Formula	Space group	Case	Functional	Remark	Result	observed
IrMn	P4/mmm	+1.2% biaxial strain in the (001) plane	DFT-LDA	-	DOS near EF (about ±0.4 eV) 1.007 states/eV per atom; maximum local spin moment 1.568 μ_B; energy relative to the unstrained structure 5.386 meV per atom; average in-plane stress (σxx + σyy)/2 (tensile > 0) 6.003 GPa	-
GeSc2Se4	-	2D sheet, biaxially strained in plane by -0.75%	HSE06 hybrid DFT	doubtful	EA 4.70 eV	-
tetragonal Ru2YP2	I4/mmm	under uniaxial strain of -1% in the [001] direction	r2SCAN meta-GGA	-	unit-cell edge length a 4.040 Å; unit-cell parameter c 9.475 Å; ρ 7.581 g/cm³; average nearest-neighbor distance 2.490 Å; shortest center-to-vertex distance in the Ru coordination polyhedron 2.339 Å; longest center-to-vertex distance in the Ru coordination polyhedron 2.339 Å	-
rhombohedral Si2GeSn	R3m	under uniaxial strain of -0.5% in the [11-20] direction	DFT (PBE)	-	average volume per atom 24.7 Å3/atom	-
triclinic FeCr3Li3O8	P-1	-	PBE+U	-	maximum local spin moment 4.270 μ_B	-
VTaHfC3	P3m1	-	r2SCAN meta-GGA	-	computed band gap 0.00 eV	-
Mg3STe2	P3m1	-	LDA+SOC	-	conduction-band effective mass 0.20 m_e	-
wurtzite indium arsenide	-	-	DFT (PBEsol)	doubtful	c44 20.47 GPa; Voigt-Reuss-Hill Poisson ratio ν_VRH 0.311; Vickers hardness predicted by an empirical model 3.625 GPa; vL (polycrystal) 3.960 km s⁻¹; shear sound speed (polycrystalline) 2.075 km s⁻¹; ΘD (elastic) 226.9 K	InAs (F-43m): Poisson's ratio = 0.282 (isotropic average of measured elastic constants), longitudinal speed of sound = 4.35 km/s, transverse speed of sound = 2.35 km/s, Debye temperature = 249 K (bulk value); InAs (sphalerite, F-43m): Vickers hardness = 3.3 GPa
monoclinic GaAlIn2O6	Cm	(100) biaxial strain, ε = +1.5%	DFT (PBEsol)	-	computed minimum vertical band gap 1.763 eV	-
TaMo2S5Se	-	sheet	optB88-vdW	-	DOS near EF (about ±0.2 eV) 0.323 states/eV per atom	-
cubic HfS2 (hafnium disulfide)	Pa-3	-	GLLB-SC	-	computed band gap 1.42 eV	HfS2 (P-3m1): band gap = 1.96 eV
trigonal WNbSe3Te	P3m1	(0001) biaxial strain, ε = +0.75%	optB88-vdW	-	DOS near EF (about ±0.2 eV) 0.633 states/eV per atom	-